1. molybdenum phosphide (MoP) (space group #187), (11$\bar{2}$0) surface, 6.4-Å-thick slab: PBEsol WF 4.61 eV
2. YCI, sheet: r2SCAN WF 4.40 eV
3. ordered W$_{0.5}$Mo$_{0.5}$N (space group #44), (100) surface, 4.3-Å-thick slab: PBEsol WF 4.32 eV
4. ZrSeTe (space group #156), two-dimensional structure, 3 ML: WC (remark: doubtful) WF 4.97 eV
5. hcp Y, (10$\bar{1}$1) surface, 13.6-Å-thick slab: r2SCAN WF 3.21 eV; vs experiment: Y (P63/mmc): work function = 3.1 eV (photoelectric measurement)
6. titanium nickel germanide (TiNiGe) (space group #62), (001) surface, 10.5-Å-thick slab: PBE WF 3.90 eV
7. PtHfSe$_2$Te$_2$, neutral Te on the Se site (TeSe) (next to 1 Hf and 2 Pt) in a sheet, 36-atom supercell: r2SCAN+D3(BJ)-ATM (remark: doubtful) WF 4.34 eV
8. AlCu (space group P4/mmm), (110) surface, 6.0 Å film: LDA WF 4.54 eV
9. Mn$_3$Sn intermetallic (space group #194), (0001) surface, 6.5-Å-thick slab: PBE WF 4.27 eV
10. AuAg$_6$ intermetallic (space group #148), (11$\bar{2}$0) surface, 7.6-Å-thick slab: PBE WF 4.11 eV
11. Nb$_3$V intermetallic (space group #51), (100) surface, 8.0-Å-thick slab: PBEsol WF 3.68 eV
12. tantalum silicide (Ta$_2$Si) (space group #140), (101) surface, 7.9-Å-thick slab: PBE WF 4.04 eV
13. ordered Ta$_{0.5}$Nb$_{0.5}$N (space group #38), (100) surface, 13.3-Å-thick slab: SCAN WF 4.45 eV
14. B2 AlNi (space group #221), (110) surface, 6.1-Å-thick slab: PBEsol WF 4.82 eV; vs experiment: work function = 4.8 eV (single crystal, (110) face)
15. 3R-NbS$_2$, two-dimensional structure, layer count 1: r2SCAN+rVV10 WF 6.23 eV
16. gallium phosphide (GaP), film with its surfaces parallel to the (110) planes, thickness of about 10 Å, with substitution of the outermost P by N: PBE (remark: doubtful) WF 4.90 eV
17. yttrium scandium nitride (YSc$_5$N$_6$) (space group #12), (100) surface, 4.9-Å-thick slab: PBEsol WF 3.46 eV
18. NbW (space group Cmmm), (010) surface, 11.3 Å film: PBEsol WF 4.69 eV
19. ordered Ge$_{0.5}$SiSn$_{0.5}$C (space group #8), (010) surface, 5.2-Å-thick slab: r2SCAN WF 5.10 eV
20. MgAl$_4$ intermetallic (space group #2), (010) surface, 18.8-Å-thick slab: PBEsol WF 4.15 eV
21. ordered Ta$_{0.5}$Nb$_{0.5}$C (space group #166), (11$\bar{2}$0) surface, 7.9-Å-thick slab: WC WF 3.71 eV
22. silver tin phosphide (Ag$_3$SnP$_7$) (space group #11), (010) surface, 5.5-Å-thick slab: LDA WF 5.55 eV
23. orthorhombic PtGe, (100) surface, 11.4-Å-thick slab: LDA WF 5.06 eV
24. indium gallium carbide (InGa$_3$C$_3$) (space group #187), (11$\bar{2}$0) surface, 8.6-Å-thick slab: PBEsol WF 4.42 eV